Simulation summary

Compound; Symmetry; Case; Functional; Remark; Result; experiment
monoclinic Mn6S4SeTe; Cm, no. 8; -; HSE06 hybrid DFT; not the ground state; maximum atom-resolved spin moment 4.580 μB; -
tetragonal lithium manganese chloride Li2MnCl4; I-42m, no. 121; spins parallel; r2SCAN meta-GGA; -; maximum atom-resolved spin moment 4.278 μB; -
tetragonal Co3Sn2 intermetallic; P4/mmm, no. 123; on the lattice of Co3Ga2; optPBE-vdW; -; maximum atom-resolved spin moment 1.411 μB; -
trigonal BaRuSbO6; P312, no. 149; -; HSE06 hybrid DFT; -; maximum atom-resolved spin moment 2.142 μB; -
double perovskite Sc2MnNiO6; -; -; GGA-PBEsol; -; maximum atom-resolved spin moment 2.784 μB; -
VPtSe3Te; Cm; +3% biaxial strain in the (100) plane; r²SCAN+D3(BJ); -; "maximum atom-resolved spin moment 1.449 μB; strain energy 15.43 meV/atom; average of the two in-plane principal stresses (tension taken as positive) 3.423 GPa"; -
Pu2O3; P-3m1; -; TM; -; maximum atom-resolved spin moment 4.942 μB; ordered moment 0.6 μB (for Pu, below 19 K, by neutron diffraction, on a polycrystal)
tetragonal Sr2CoSbO6; I4/m, no. 87; -; r²SCAN-L; not the ground state; maximum atom-resolved spin moment 2.921 μB; -